Simulation summary

We ran SevenNet-l3i5 (machine-learned potential) on PtPd3Si4 (platinum palladium silicide) [P4mm] and found that its formation energy from the elements is -0.49 eV atom⁻¹. We ran GGA-PBE on orthorhombic PdSi and found that its V/N is 15.0 A^3/atom. Measurements on it find a volume of 14.65 Å³/atom (diffraction).